Computed values

crystal	symmetry	system	functional	remark	result	experiment
Sr2ZrSnO6	P4/mmm	-	DFT-PBEsol	-	calculated density 5.811 g/cc; mean NN distance 2.205 Å; length of lattice vector a 4.108 Å; lattice parameter c 8.148 Å; ⟨d_NN⟩ (Sr site, 12-fold coordination) 2.897 Å	-
TiPtSi2	Pmn21	+3% biaxial strain in the (001) plane	DFT-PBE	-	length of lattice vector a 3.675 Å; b 5.684 Å; lattice parameter c 6.152 Å; calculated density 7.731 g/cc; mean NN distance 2.529 Å; distance from silicon to the closest atom in its first coordination shell 2.507 Å	-
ordered Ge₀.₇₅Sn₀.₂₅	P4̄m2, #115	-	DFT-PBE	-	calculated density 5.198 g/cc; mean NN distance 2.566 Å; length of lattice vector a 4.230 Å; lattice parameter c 6.009 Å; ⟨d_NN⟩ (Sn site, 4-fold coordination) 2.654 Å	-
Al4SeS3	Pm	-	HSE06@PBE	-	calculated minimum direct energy gap 2.649 eV	-
V₂AgO₄	I4₁/amd, #141	ferromagnetic (110) sheets with alternating magnetization	DFT-PBE	-	N(E) within ~0.4 eV of E_F 0.818 states/eV per atom; largest local magnetic moment (spin contribution) 1.309 μB; energy difference E − E_FM (reference initialized as FM) 40.65 meV per V atom	-
Pt2Ni2SiGe3	Pm	+2.4% uniaxial strain along [010]	PET-OMat-S (machine-learned potential)	-	elastic strain energy 1.600 meV per atom; tension-positive uniaxial stress 1.510 GPa	-
TaNbV2O10	Pm	-	AM05	doubtful	effective mass of electrons 1.41 m_0	-
TiN	-	-	DFT-PBE	-	elastic modulus C44 163.2 GPa; Poisson's ratio (Hill) 0.227; v_L (polycrystal) 9.905 km/s; aggregate shear-wave velocity V_S 5.883 km/s; Θ_D (elastic) 913.4 K	C44 = 163 GPa (cubic), Poisson's ratio = 0.222 (ceramic, hot isostatically pressed at 180 MPa, about 99.3% dense, vibrating discs), longitudinal speed of sound = 9.4 km/s (Brillouin scattering), transverse speed of sound = 5.72 km/s (Brillouin scattering), Debye temperature = 636 K (rock-salt (B1))
rock-salt TaC	Fm3̄m, #225	-	CHGNet 0.3.0 (machine-learned potential)	-	v_L (polycrystal) 4.909 km/s; aggregate shear-wave velocity V_S 1.975 km/s; Θ_D (elastic) 297.0 K	Debye temperature = 459 K (NaCl type, 298 K, diffraction, X-ray Debye-Waller factors)
LuSi2NbO8	I-4m2	-	DFT-PBEsol	-	incompressibility 219 GPa	-
ScAg₂Cd	Fm3̄m, #225	-	PET-MAD-S 1.6 (machine-learned potential)	-	mean atomic volume 19.0 Å3/atom	-
PtCrO₂	C2/m, #12	uniaxially strained by +3.6% along [001], zero transverse strain	DFT-PBEsol	-	magnetic moment 0.00 Bohr magnetons per atom	-
ScBN₂	R3m, #160	-	HSEsol+SOC	-	calculated minimum direct energy gap 3.883 eV	-
WSSe	R3m, #160	-	DFT (LDA)	-	mean atomic volume 18.1 Å3/atom	-
Ni₆SbTe₂	I4mm, #107	-1% equibiaxial strain in (110)	DFT-PBEsol	-	calculated band gap 0.00 eV	-
27R-SiC	R3m, #160	-0.8% axial strain in the [112̄0] direction	DFT-PBEsol	-	harmonic average of the effective mass of holes over crystal directions 0.707 m_0; elastic strain energy 1.028 meV per atom; tension-positive uniaxial stress -3.804 GPa	SiC (6H, P63mc): hole mass = 1 m_e (p-type, Hall measurements)
IrPtAu2	P-6m2	-	DFT (LDA)	-	formation energy 0.25 eV per atom	-
Ge₂CO₂	I4̄m2, #119	+1% equibiaxial strain in (001)	PBE+D3(BJ)	-	length of lattice vector a 3.162 Å; lattice parameter c 12.21 Å; calculated density 5.148 g/cc; mean NN distance 1.852 Å; distance from germanium to the closest atom in its first coordination shell 1.829 Å; maximum distance from Ge to its first-shell neighbors 1.948 Å	-
ScVMo₂	P2/m, #10	+3% equibiaxial strain in (010)	DFT-r2SCAN	without LO-TO splitting	highest-frequency Γ mode without LO–TO splitting 283 1/cm	-
Ag₁₀Cu₂Sn₃Sb	Pm, #6	+0.8% axial strain in the [010] direction	DFT-PBE	-	N(E) within ~0.4 eV of E_F 0.264 states/eV per atom	-
TaNSe	P21/c	-	DFT-r2SCAN	-	calculated density 10.36 g/cc; mean NN distance 2.257 Å; length of lattice vector a 5.543 Å; b 5.731 Å; lattice parameter c 5.589 Å; angle β between the conventional lattice vectors a and c 98.55 °	-
CoGa₂	P4/mmm, #123	in the AgGa₂ lattice	WC	-	N(E) within ~0.2 eV of E_F 0.691 states/eV per atom; mean magnitude of the group velocity on the Fermi surface 4.192 10⁵ m/s; spin polarization near the Fermi level 19.45 %; largest local magnetic moment (spin contribution) 0.462 μB	-
AlN	-	-1.5% equibiaxial strain in (112̄0)	MEAM (force field)	-	mean atomic volume 10.4 Å3/atom	unstrained AlN (P63mc): volume = 10.43 Å³/atom (diffraction)
ordered Sn₀.₅Si₀.₅O₂	R3̄m, #166	-	SevenNet-0 (machine-learned potential)	-	mean atomic volume 22.9 Å3/atom	-
MoW₂N₃	I4/mmm, #139	pressure: 4 GPa	DFT-r2SCAN	-	relative change in volume ΔV/V_0 -1.090 %	-
Hf5CN4	R-3m	-2% uniaxial strain along [0001]	DFT-PBEsol	-	average lateral strain 0.561 %	-
ordered Zn₀.₇₅Cd₀.₂₅Te	P4̄3m, #215	-	PET-MAD-S 1.6 (machine-learned potential)	-	mean atomic volume 30.1 Å3/atom	-
Ti₂Ga₃	P4/m, #83	-	DFT-r2SCAN	-	formation energy -0.51 eV per atom	-
ordered ZnS₀.₂₅Se₀.₅Te₀.₂₅	P3m1, #156	-	MACE-MPA-0 (machine-learned potential)	-	formation energy -0.65 eV per atom	-
Ti₃W₃C₅	Cm, #8	+2.4% biaxial (001) strain at constant perpendicular cell length	PET-OMat-S (machine-learned potential)	-	elastic strain energy 20.18 meV per atom; average in-plane stress (tensile positive) 11.63 GPa	-
Sn₅Si₉	R3m, #160	-1.2% axial strain in the [112̄0] direction	DFT-PBE	-	calculated band gap 0.00 eV	-
Hf3TiO8	Immm	+3% uniaxial strain along [100]	GLLB-SC	-	calculated band gap 4.71 eV	-